First-principles data

1. SrO (space group P63/mmc), started as wurtzite: DFT (r2SCAN) atomic volume 20.3 Å^3/atom [experiment: SrO (Fm-3m): volume = 14.99 Å³/atom (diffraction)]
2. Sc₄HfTiIr₆ (space group C2/m), -1% biaxial strain in the (100) plane: hybrid DFT (HSE06) atomic volume 16.2 Å^3/atom
3. In₅As₄Sb (space group R3m), +0.75% uniaxial strain along [11-20]: DFT (PBEsol) atomic volume 29.5 Å^3/atom
4. Ba₅SSe₄ (space group Immm): DFT (PBEsol) atomic volume 34.4 Å^3/atom